{"formula": "Zn₂Sb₂O₇", "sg": "C2/m", "xc": "HSE", "lowest optical phonon at the zone centre (negative if imaginary) [cm⁻¹]": 67.86}
{"formula": "rhombohedral Ca3SiO5", "sg": "R3m", "case": "+0.5% uniaxial strain along [0001]", "xc": "GGA-PBEsol", "volume [Å³/atom]": 13.5, "lab value": "unstrained Ca3SiO5 (R3m): volume 13.10 Å³/atom (diffraction)"}